DFT results

[HSE06] InGaN2 [P-3m1]: calculated band gap = 1.5 eV; vs observed: In0.5Ga0.5N (alloy, wurtzite, P63mc): band gap 1.75 eV (film, 295 K, optical absorption)
[PBEsol] SrRhHgGa2 [P4/mmm]: elastic tensor component C33 = 184.7 GPa, elastic tensor component C44 = 1.18 GPa, ν_VRH = 0.371
[LDA] Mo3Pt2Cu3 [R32]: average DOS within approximately ±0.2 eV of the Fermi level = 0.550 states/eV per atom
[WC] ordered TaW0.25Mo0.75 [Pmmm]: average DOS within approximately ±0.4 eV of the Fermi level = 0.773 states/eV per atom
[PBEsol] NbVS2Se2 [P-3m1], ferromagnetic (0001) planes stacked antiferromagnetically (remark: doubtful: it includes the strain energy of another functional's geometry): ΔE with respect to the FM-initialized state = -5.91 meV per V atom
[HSE06] In2Ga2BAs5 [Cm], -1% [100] uniaxial strain: mean atomic volume = 23 A^3/atom
[PBEsol] Cu2In2S3Te [C2] (remark: doubtful: the gap is so narrow that the bands may be crossed or inverted): calculated band gap = 0.1 eV
[vdW-DF-cx] 3R-NbS2, external pressure of 4 GPa: mean atomic volume = 18 A^3/atom
[PET-OMat-S (machine-learned potential)] MoFeIrPb [R3m]: ΔH_f = 0.5 eV per atom
[HSE06] GaAlPAs [P3m1], -1.5% biaxial strain in the (0001) plane: calculated band gap = 1.8 eV
[rigid-ion Morse (force field)] MgSiO3 [Pbca], [010], [001] shear strain component = +4.5%: total energy per atom referenced to zero strain = 3.664 meV per atom, tangential stress = 2.420 GPa
[PET-OMat-S (machine-learned potential)] V5Mo4 [P-3m1], in the Nb5Mo4 lattice: Hill shear modulus = 23.69 GPa, VRH Young's modulus = 65.40 GPa, elastic tensor component C11 = 119.2 GPa, elastic tensor component C12 = 63.83 GPa, elastic tensor component C13 = 85.53 GPa, elastic tensor component C33 = 117.8 GPa
[EAM (force field)] Zr3Ni4 [I4/mmm] (remark: doubtful: it relaxed to a cell whose proportions differ from the given one's by over 8%): minimum optical phonon frequency ω_min at the Γ point (imaginary modes negative) = 85.62 cm^-1
[r2SCAN] LuCo [Pm-3m]: total magnetic moment per atom = 0.2 μB per atom
[PET-OMat-S (machine-learned potential)] Pb3Zn2Te5 [R-3m]: mean atomic volume = 31 A^3/atom
[r2SCAN] Zr8MnNi [C2/m]: calculated band gap = 0.0 eV
[PET-OMat-S (machine-learned potential)] TaNbCr4Mo2 [P-4m2]: elastic tensor component C44 = 66.74 GPa, ν_VRH = 0.335, longitudinal wave speed c_L in a polycrystal = 5.798 km s⁻¹, transverse acoustic velocity v_T in polycrystalline form = 2.888 km s⁻¹, elastic-constant Debye temperature T_D = 397.3 K
[PET-OMAD-S (machine-learned potential)] Cd4Ag4Bi3Sb [I4mm]: elastic tensor component C11 = 79.42 GPa, elastic tensor component C12 = 45.91 GPa, elastic tensor component C13 = 54.56 GPa, elastic tensor component C33 = 93.66 GPa, elastic tensor component C44 = -5.82 GPa
[PBEsol+DMFT] BaPdF5 [Immm], +1% (001) biaxial strain: calculated band gap = 0.8 eV
[PBEsol+DMFT] NiGaSe2 [Amm2]: largest lasting magnetic moment of any d shell in the paramagnetic regime = 0.705 μ_B, maximum equal-time d-shell moment = 1.034 μ_B, m*/m_band = 4.552
[PBEsol] Mn2Rh3P [P-3m1]: average DOS within approximately ±0.2 eV of the Fermi level = 0.744 states/eV per atom, spin polarization around the Fermi energy = -17.65 %, largest local magnetic moment (spin contribution) = 3.626 μ_B
[PBEsol] ScAs [P63/mmc]: average DOS within approximately ±0.2 eV of the Fermi level = 0.190 states/eV per atom, mean carrier speed at the Fermi energy = 4.992 10⁵ m/s, Hill shear modulus = 57.88 GPa, VRH Young's modulus = 143.3 GPa, elastic tensor component C11 = 144.1 GPa, elastic tensor component C12 = 57.37 GPa
[PBEsol] Cu3VS3Te [R3m]: minimum optical phonon frequency ω_min at the Γ point (imaginary modes negative) = 81.24 cm^-1
[PET-OMat-S (machine-learned potential)] SrCaAu2Pb2 [P-3m1]: elastic tensor component C44 = 16.65 GPa, ν_VRH = 0.283, longitudinal wave speed c_L in a polycrystal = 2.628 km s⁻¹, transverse acoustic velocity v_T in polycrystalline form = 1.445 km s⁻¹, elastic-constant Debye temperature T_D = 158.9 K
[r2SCAN+D3(BJ)] 1T-VTe2 [P-3m1], in the ferromagnetic phase: average DOS within approximately ±0.4 eV of the Fermi level = 0.697 states/eV per atom, spin polarization around the Fermi energy = 72.47 %, largest local magnetic moment (spin contribution) = 1.524 μ_B
[GAM] In2Al2SbAs3 [P3m1]: mean atomic volume = 29 A^3/atom
[r2SCAN] AgAl3 [P63/mmc]: average DOS within approximately ±0.2 eV of the Fermi level = 0.426 states/eV per atom
[PBEsol] Nb3WSi2C6 [P3m1], [11-20], [0001] shear strain component = +3%: total energy per atom referenced to zero strain = 1.203 meV per atom, tangential stress = 1.079 GPa
[r2SCAN+D3(BJ)] Sn3SSe3Te2 [P3m1], P3m1-ordered, unlike-pair fraction 12%: calculated band gap = 0.0 eV
[r2SCAN] BaAgAlF6 [P312], at 1.5 GPa: unit cell dimension a = 5.713 Å, cell length c = 5.013 Å, calculated density = 4.526 g cm⁻³, avg. NN distance r_NN = 1.962 Å, shortest F–neighbor distance in the first coordination shell = 1.811 Å, maximum first-shell bond length around fluorine = 1.811 Å
[r2SCAN] Pd3Al [Pm-3m], in the Pd3Sn lattice: avg. NN distance r_NN = 2.834 Å, average of the 12 shortest interatomic distances from the Al site = 2.834 Å
[PBEsol] Rh [Fm-3m], +2% uniaxial strain along [110], other dimensions held: average DOS within approximately ±0.2 eV of the Fermi level = 1.339 states/eV per atom, mean carrier speed at the Fermi energy = 5.980 10⁵ m/s, total energy per atom referenced to zero strain = 8.944 meV per atom, longitudinal stress in uniaxial tension (+) or compression (−) = 10.07 GPa